{"formula": "HgMn₃Te₄", "sg": "P1, No. 1", "case": "-3% [010] uniaxial strain", "xc": "r²SCAN", "unit cell dimension a [Å]": 4.545, "cell length b [Å]": 7.175, "c lattice constant [Å]": 7.862, "crystal density [g/cm^3]": 5.673, "average nearest-neighbor distance [Å]": 2.729, "distance from mercury to the closest atom in its first coordination shell [Å]": 2.824}
{"formula": "WSnO4", "sg": "Pnna", "xc": "HSE06", "unit cell dimension a [Å]": 5.652, "cell length b [Å]": 11.70, "c lattice constant [Å]": 5.032, "crystal density [g/cm^3]": 7.314, "average nearest-neighbor distance [Å]": 1.881, "distance from tin to the closest atom in its first coordination shell [Å]": 2.184, "lab value": "a = 5.627, b = 11.649, c = 4.997 Å (diffraction, on the paper's own axes)"}
{"formula": "AlGaMgSeSTe₂", "sg": "P1, No. 1", "case": "+0.5% (010) biaxial strain", "xc": "r²SCAN", "unit cell dimension a [Å]": 5.950, "cell length b [Å]": 5.969, "c lattice constant [Å]": 6.884, "crystal density [g/cm^3]": 4.064, "average nearest-neighbor distance [Å]": 2.429, "largest Ga–ligand distance in the first coordination shell [Å]": 2.620}
{"formula": "L12 AuCu3", "sg": "Pm-3m", "xc": "r²SCAN", "unit cell dimension a [Å]": 3.735, "crystal density [g/cm^3]": 12.36, "average nearest-neighbor distance [Å]": 2.641, "lab value": "a = 3.746 Å (polycrystal, X-ray diffraction)"}
{"formula": "rocksaline MoMgN₂", "case": "+2% [0001] uniaxial strain", "xc": "r²SCAN", "unit cell dimension a [Å]": 2.904, "c lattice constant [Å]": 10.73, "crystal density [g/cm^3]": 6.282, "average nearest-neighbor distance [Å]": 2.137, "distance from magnesium to the closest atom in its first coordination shell [Å]": 2.169, "largest Mg–ligand distance in the first coordination shell [Å]": 2.169, "lab value": "unstrained MoMgN2 (P63/mmc): a = 2.924 Å (powder XRD)"}
{"formula": "Ga2Al2P3Sb", "sg": "C2", "case": "at 1.5 GPa", "xc": "HSE06", "unit cell dimension a [Å]": 12.50, "cell length b [Å]": 5.606, "c lattice constant [Å]": 5.605, "crystal density [g/cm^3]": 3.858, "average nearest-neighbor distance [Å]": 2.390, "distance from antimony to the closest atom in its first coordination shell [Å]": 2.577}
{"formula": "BiCuNa₂", "sg": "Cmcm, No. 63", "xc": "r²SCAN", "unit cell dimension a [Å]": 9.453, "cell length b [Å]": 7.795, "c lattice constant [Å]": 5.553, "crystal density [g/cm^3]": 5.170, "average nearest-neighbor distance [Å]": 2.897}
{"formula": "AlGa₂N₃", "sg": "P3m1, No. 156", "case": "under an applied pressure of 5 GPa", "xc": "r²SCAN", "unit cell dimension a [Å]": 3.129, "c lattice constant [Å]": 7.666, "crystal density [g/cm^3]": 5.326, "average nearest-neighbor distance [Å]": 1.902, "distance from nitrogen to the closest atom in its first coordination shell [Å]": 1.869, "largest N–ligand distance in the first coordination shell [Å]": 1.948}
{"formula": "CuC2N3", "sg": "Cmcm", "case": "-1% biaxial strain in the (001) plane", "xc": "HSE06+D3", "unit cell dimension a [Å]": 3.542, "cell length b [Å]": 6.157, "crystal density [g/cm^3]": 2.519, "average nearest-neighbor distance [Å]": 1.290, "distance from nitrogen to the closest atom in its first coordination shell [Å]": 1.163, "largest N–ligand distance in the first coordination shell [Å]": 1.280, "lab value": "CuC2N3 (Cmcm): a = 3.563, b = 6.111, c = 15.259 Å (293 K, powder X-ray diffraction, on the paper's own axes)"}
{"formula": "In₂O₃", "sg": "P6₃/mmc, No. 194", "case": "under an applied pressure of 4 GPa", "xc": "HSE06", "unit cell dimension a [Å]": 3.485, "c lattice constant [Å]": 12.40, "crystal density [g/cm^3]": 7.067, "average nearest-neighbor distance [Å]": 2.106, "distance from indium to the closest atom in its first coordination shell [Å]": 2.012, "largest In–ligand distance in the first coordination shell [Å]": 2.231, "lab value": "In2O3 (cubic, Ia-3) at ambient pressure: density = 7.117 g/cm³"}
{"formula": "C", "sg": "Fd-3m, No. 227", "case": "-2.4% [111] uniaxial strain", "xc": "r²SCAN", "unit cell dimension a [Å]": 3.538, "crystal density [g/cm^3]": 3.605, "average nearest-neighbor distance [Å]": 1.509, "distance from carbon to the closest atom in its first coordination shell [Å]": 1.509, "largest C–ligand distance in the first coordination shell [Å]": 1.539, "mean lateral strain ε_lat [%]": 0.121, "lab value": "unstrained C (diamond, Fd-3m): a = 3.568 Å (293 K), density = 3.515 g/cm³ (293 K)"}
{"formula": "Zr₃S₅Se", "sg": "R3, No. 146", "xc": "r²SCAN+rVV10", "unit cell dimension a [Å]": 6.396, "c lattice constant [Å]": 17.81, "crystal density [g/cm^3]": 4.049, "average nearest-neighbor distance [Å]": 2.578}
{"formula": "ordered Si₀.₅Ge₀.₅", "sg": "Imm2, No. 44", "case": "under an applied pressure of 1.5 GPa", "xc": "r²SCAN", "unit cell dimension a [Å]": 3.898, "cell length b [Å]": 6.731, "c lattice constant [Å]": 6.741, "crystal density [g/cm^3]": 3.782, "average nearest-neighbor distance [Å]": 2.364, "distance from silicon to the closest atom in its first coordination shell [Å]": 2.357}
{"formula": "AuK₃CsCl₃", "sg": "Pm-3m, No. 221", "xc": "r²SCAN", "unit cell dimension a [Å]": 6.629, "crystal density [g/cm^3]": 3.156, "average nearest-neighbor distance [Å]": 3.314, "distance from chlorine to the closest atom in its first coordination shell [Å]": 3.314, "largest Cl–ligand distance in the first coordination shell [Å]": 3.314}
{"formula": "Al₂Cd₃MgCa₆", "sg": "I4mm, No. 107", "xc": "r²SCAN", "unit cell dimension a [Å]": 5.368, "c lattice constant [Å]": 22.92, "crystal density [g/cm^3]": 3.298, "average nearest-neighbor distance [Å]": 3.268}
{"formula": "zinc-blende HgTe", "case": "under an applied pressure of 4 GPa", "xc": "PBEsol", "unit cell dimension a [Å]": 6.344, "crystal density [g/cm^3]": 8.540, "average nearest-neighbor distance [Å]": 2.747, "distance from mercury to the closest atom in its first coordination shell [Å]": 2.747, "largest Hg–ligand distance in the first coordination shell [Å]": 2.747, "relative volume change [%]": -7.484, "lab value": "HgTe (F-43m) at ambient pressure: density = 8.17 g/cm³; HgTe (cF8, F-43m) at ambient pressure: a = 6.45 Å"}
{"formula": "Sc2C", "sg": "P-3m1", "xc": "r²SCAN", "unit cell dimension a [Å]": 3.323, "c lattice constant [Å]": 5.661, "crystal density [g/cm^3]": 3.127, "average nearest-neighbor distance [Å]": 2.279, "distance from carbon to the closest atom in its first coordination shell [Å]": 2.279, "largest C–ligand distance in the first coordination shell [Å]": 2.279}
{"formula": "Mo₂SSe₂Te", "sg": "R3m, No. 160", "case": "+2.4% (0001) biaxial strain", "xc": "r²SCAN+D3(BJ)", "unit cell dimension a [Å]": 3.404, "c lattice constant [Å]": 38.57, "crystal density [g/cm^3]": 6.555, "average nearest-neighbor distance [Å]": 2.540, "distance from sulfur to the closest atom in its first coordination shell [Å]": 2.453, "largest S–ligand distance in the first coordination shell [Å]": 2.453}
{"formula": "InGa3P3Sb", "sg": "P3m1", "case": "at 2 GPa", "xc": "r²SCAN", "unit cell dimension a [Å]": 4.008, "c lattice constant [Å]": 13.26, "crystal density [g/cm^3]": 4.849, "average nearest-neighbor distance [Å]": 2.408, "distance from indium to the closest atom in its first coordination shell [Å]": 2.496, "largest In–ligand distance in the first coordination shell [Å]": 2.539}
{"formula": "C54 TiSi₂", "xc": "r²SCAN", "unit cell dimension a [Å]": 4.776, "cell length b [Å]": 8.217, "c lattice constant [Å]": 8.533, "crystal density [g/cm^3]": 4.127, "average nearest-neighbor distance [Å]": 2.530, "distance from titanium to the closest atom in its first coordination shell [Å]": 2.549, "lab value": "a = 4.8, b = 8.268, c = 8.552 Å (diffraction, on the paper's own axes), density = 4.04 g/cm³ (C54)"}
{"formula": "Al₄In₃P₇", "sg": "R3m, No. 160", "case": "+1.2% [1-100] uniaxial strain", "xc": "PBEsol", "unit cell dimension a [Å]": 4.021, "c lattice constant [Å]": 68.30, "crystal density [g/cm^3]": 3.514, "average nearest-neighbor distance [Å]": 2.400, "distance from indium to the closest atom in its first coordination shell [Å]": 2.497, "largest In–ligand distance in the first coordination shell [Å]": 2.546}
{"formula": "HfMgSiO₅", "sg": "Cc, No. 9", "case": "under an applied pressure of 8 GPa", "xc": "r²SCAN", "unit cell dimension a [Å]": 6.776, "cell length b [Å]": 8.216, "c lattice constant [Å]": 7.153, "crystal density [g/cm^3]": 5.638, "average nearest-neighbor distance [Å]": 1.745, "distance from magnesium to the closest atom in its first coordination shell [Å]": 1.934}
{"formula": "HfZr2NbN4", "sg": "Pmmm", "xc": "r²SCAN", "unit cell dimension a [Å]": 3.204, "cell length b [Å]": 4.515, "c lattice constant [Å]": 6.419, "crystal density [g/cm^3]": 9.117, "average nearest-neighbor distance [Å]": 2.234}
{"formula": "Pd₂LaAs₂", "sg": "Fmmm, No. 69", "xc": "r²SCAN", "unit cell dimension a [Å]": 6.120, "cell length b [Å]": 6.127, "c lattice constant [Å]": 10.44, "crystal density [g/cm^3]": 8.511, "average nearest-neighbor distance [Å]": 2.688, "avg. distance from Pd to its 4 NNs [Å]": 2.553}